First-principles data

Formula	Symmetry	Case	Method	Cell volume per atom [Å³ per atom]	experiment
Rb2ZrClI2Br3	Fmm2, orthorhombic	-	B3PW91	40.3	-
Li2HfZnIn2	I4mm, tetragonal	-	DFT (PBEsol)	17.5	-
SrCa2Ni3Si6	C2/m, monoclinic	-	MACE-MPA-0 (machine-learned potential)	17.9	-
V2NiPt2Pd	Pmm2, orthorhombic	-	vdW-DF-cx	13.5	-
TaWSe2Te2	P3m1, trigonal	ε_biax = +0.5% in the (0001) plane	r²SCAN+rVV10	24.2	-
BaSrCa2P2O	I4mm	+0.5% uniaxial strain along [001]	HSE06 hybrid DFT	24.7	-
MgPd2Cu	Fm-3m, cubic	-	DFT (PBEsol)	14.0	-
chalcopyrite AgInS2	I-42d, tetragonal	ε_biax = -1.5% in the (001) plane	GAM	26.1	unstrained AgInS2 (I-42d): volume = 24.16 Å³/atom (diffraction)